{"compound": "HfSeTe", "space_group": "P3m1, no. 156", "system": "+1% uniaxial strain parallel to [11-20]", "method": "PBE+D3(BJ)", "density of states within about 0.2 eV of the Fermi energy [states/eV per atom]": 0.228, "energy difference ΔE with respect to the unstrained lattice [meV/atom]": 0.734, "stress along the uniaxial loading direction (positive for tension) [GPa]": 0.923}
{"compound": "MgBrI", "space_group": "P3m1, no. 156", "system": "under uniaxial strain of +1.6% in the [11-20] direction, other dimensions fixed", "method": "PBE+D3(BJ)", "calculated direct band gap [eV]": 3.213}
{"compound": "B12GeC2", "space_group": "Cm", "system": "+2.4% uniaxial strain along [001]", "method": "PET-MAD-S 1.6 (machine-learned potential)", "volume per atom [Å3/atom]": 8.2}
{"compound": "sulvanite-type Cu3TaS4", "space_group": "P-43m", "method": "DFT (LDA)", "hole effective mass mh* harmonically averaged over directions [m₀]": 0.711}
{"compound": "AgIn", "space_group": "P3m1, no. 156", "system": "+1.6% uniaxial strain parallel to [0001]", "method": "SCAN", "remark": "doubtful", "density of states within about 0.2 eV of the Fermi energy [states/eV per atom]": 0.309}
{"compound": "VPt2Si3", "space_group": "Pmc21, no. 26", "method": "DFT-r2SCAN", "density of states within about 0.4 eV of the Fermi energy [states/eV per atom]": 0.305}
{"compound": "PbZn5S3Se3", "space_group": "Cm", "method": "DFT-r2SCAN", "effective mass of electrons [m₀]": 0.23}
{"compound": "fcc yttrium(III) hydride", "system": "ε_biax = +1.2% in the (001) plane", "method": "DFT-r2SCAN", "calculated bandgap energy [eV]": 0.00, "measured": "unstrained YH3 (hexagonal, P-3c1): band gap 2.6 eV"}
{"compound": "CaMg4Nd", "space_group": "F-43m, no. 216", "method": "DFT-r2SCAN", "remark": "not the ground state", "volume per atom [Å3/atom]": 28.2}
{"compound": "Mg2SSe", "space_group": "Cm", "method": "DFT-PBE", "formation enthalpy [eV atom⁻¹]": -1.33}
{"compound": "ordered Mg0.5Zn0.5O", "space_group": "R-3m, no. 166", "system": "+2% uniaxial strain parallel to [0001]", "method": "DFT-r2SCAN", "volume per atom [Å3/atom]": 9.6}
{"compound": "CsCl-type SiRu", "space_group": "Pm-3m, no. 221", "system": "ε_biax = +1.6% in the (001) plane", "method": "PET-OMat-S (machine-learned potential)", "energy difference ΔE with respect to the unstrained lattice [meV/atom]": 10.79, "average in-plane stress (tensile positive) [GPa]": 8.373}
{"compound": "ferric orthophosphate (FePO4)", "space_group": "Cmcm, no. 63", "method": "DFT-PBE", "maximum atom-resolved spin moment [μ_B]": 3.995, "measured": "FePO4 (Pnma): ordered moment 4.15 μB (for Fe, at 2 K, by neutron diffraction, on a powder)"}
{"compound": "delta-TaNi3", "method": "PET-OMat-S (machine-learned potential)", "formation enthalpy [eV atom⁻¹]": -0.36}
{"compound": "Pb2Hf2N3F3", "space_group": "Pmmm", "system": "at 4 GPa", "method": "DFT-PBE", "longest Hf bond length in the first coordination shell [Å]": 2.289, "ΔV/V [%]": -3.044}
{"compound": "SnSi2Ge3", "space_group": "Cc", "method": "GFN1-xTB (tight binding)", "volume per atom [Å3/atom]": 24.4}
{"compound": "MgSbF5", "space_group": "P21/c, no. 14", "system": "ε_biax = -0.8% in the (010) plane", "method": "DFT-PBE", "unit cell dimension a [Å]": 5.597, "lattice parameter b [Å]": 10.22, "cell length c [Å]": 8.058, "density ρ [g/cm3]": 4.003, "average nearest-neighbor distance [Å]": 2.005, "d_min(Sb–first shell) [Å]": 2.028}
{"compound": "ordered In0.5Al0.5N", "space_group": "P3m1, no. 156", "method": "MACE-MPA-0 (machine-learned potential)", "formation enthalpy [eV atom⁻¹]": -0.61}
{"compound": "ordered Ge0.25Si0.75O2", "space_group": "C2, no. 5", "method": "DFT-PBEsol", "volume per atom [Å3/atom]": 14.5}
{"compound": "Bi2Se2Te", "system": "sheet", "method": "PBEsol+D3(BJ)", "IP [eV]": 5.83}
{"compound": "Ga6AlSb3As4", "space_group": "R3m, no. 160", "method": "DFT-PBEsol", "formation enthalpy [eV atom⁻¹]": -0.22}
{"compound": "RuNi2AgAl4", "space_group": "R-3m, no. 166", "method": "SCAN", "calculated bandgap energy [eV]": 0.00}
{"compound": "CuIn", "space_group": "R-3m, no. 166", "system": "P = 20 GPa", "method": "DFT-PBE", "volume per atom [Å3/atom]": 15.4}
{"compound": "TiWRu3Ni3", "space_group": "Pmm2", "system": "+3% biaxial strain in the (100) plane", "method": "DFT-PBEsol", "volume per atom [Å3/atom]": 13.0}